CaTe$_{2}$ (space group Pa-3, no. 205) by r²SCAN → harmonic average of the effective mass of holes over crystal directions 0.964 m_e
Ga$_{4}$As$_{3}$P (space group P-43m, no. 215) by PET-MAD-S 1.6 (machine-learned potential) → mixing energy relative to GaP and GaAs in the F-43m structure 7.113 meV per atom
α-quartz GeO2 (space group P3221) by AM05 → volume per atom 13.7 Å³ per atom [experiment: volume 13.54 Å³/atom (298 K, diffraction)]
Cs2TeBr3Cl3 (space group Fmm2) by HSE06@PBE → calculated electronic band gap 2.84 eV
ferroelectric orthorhombic zirconium dioxide, (1 0 0) surface plane, d$_{slab}$ = 10.5 Å by vdW-DF-cx (remark: doubtful: it includes the strain energy of another functional's geometry) → surface energy σ 1.69 J/m^2 [experiment: ZrO2 (phase not stated): mean surface energy 0.6 J/m²]
Hf$_{2}$CoCuGe$_{2}$ (space group R3m, no. 160), Ru-for-Co substitution, site fraction 1/4 by PW91 → calculated largest gap near E$_{F}$ 0.616 eV, calculated HOMO-LUMO energy gap ΔE$_{HL}$ 0.000 eV
MgHg$_{2}$S$_{2}$Se (space group P3m1, no. 156), (11-20) surface plane, d$_{slab}$ = 6.3 Å by HSE06 → calculated electronic band gap 2.27 eV
Nb$_{2}$As$_{3}$P (space group C2/m, no. 12) by PBE → formation enthalpy -0.57 eV per atom
rock-salt tin(II) telluride, (0 0 1) surface plane, d$_{slab}$ = 15.7 Å by LDA (remark: doubtful: it includes the strain energy of another functional's geometry) → surface energy σ 0.30 J/m^2
Sn$_{2}$CGe (space group P3m1, no. 156), (11-20) surface plane, d$_{slab}$ = 5.9 Å by PBE → work function 4.10 eV
ZrMoSe$_{2}$Te$_{2}$ (space group Pm, no. 6) by r²SCAN+rVV10 → avg. interlayer spacing 7.148 Å
CoAuTl$_{2}$Al$_{2}$ (space group R-3m, no. 166), (11-20) surface plane, d$_{slab}$ = 8.4 Å by SevenNet-l3i5 (machine-learned potential) → surface energy σ 0.74 J/m^2
alpha-quartz silica (space group P3$_{1}$21, no. 152), Ge-for-Si substitution, site fraction 1/9 by LAK (remark: doubtful: it includes the strain energy of another functional's geometry) → substitution energy 3.70 eV
Si2CN4 (space group Aea2), (100) surface, 5.5 Å film by PET-OMat-S (machine-learned potential) → surface energy σ 1.23 J/m^2
3C-silicon carbide (space group F-43m, no. 216), (1 1 0) surface plane, d$_{slab}$ = 6.2 Å, hydrogen termination by PBE → slab thickness between the outermost non-H nuclei 4.616 Å, closest contact distance among atoms other than hydrogen 1.874 Å
AlBN$_{2}$ (space group Amm2, no. 38) by LDA → volume per atom 10.1 Å³ per atom
rock-salt strontium telluride (space group Fm-3m, no. 225) by PET-OMat-S (machine-learned potential) → formation enthalpy -1.75 eV per atom
beta-NbNO, (0 1 0) surface plane, d$_{slab}$ = 10.0 Å by vdW-DF-cx (remark: doubtful: it includes the strain energy of another functional's geometry) → surface energy σ 3.17 J/m^2
anti-CdI2-type dititanium oxide, (10-10) surface plane, d$_{slab}$ = 15.5 Å by PBEsol → work function 3.66 eV
titanium (space group Cmmm, no. 65), substitutional Sc (14-fold site), biaxial ε$_{∥}$ = +3% on (10-10), doping level 1/36 by r²SCAN → mean density of states in a window of roughly ±0.4 eV centred on E$_{F}$ 1.023 states/eV per atom
Al$_{2}$AsSb (space group P-4m2, no. 115), neutral As vacancy, supercell size: 32 atoms by PBEsol (remark: doubtful) → total spin magnetic moment of the cell 0.243 μB, maximum local spin moment 0.008 μB
orthorhombic CoTe2 (space group Pnnm), (001) surface, 7.8 Å film by PBE (remark: doubtful) → magnetic moment 0.03 Bohr magnetons per atom
HfTiSi$_{2}$ (space group P2$_{1}$/m, no. 11), (0 1 0) surface plane, d$_{slab}$ = 9.3 Å by r²SCAN → mean density of states in a window of roughly ±0.2 eV centred on E$_{F}$ 0.416 states/eV per atom
ThAu (space group Cmcm, no. 63), neutral Au-on-Th antisite defect, supercell size: 24 atoms by r²SCAN → mean density of states in a window of roughly ±0.4 eV centred on E$_{F}$ 0.898 states/eV per atom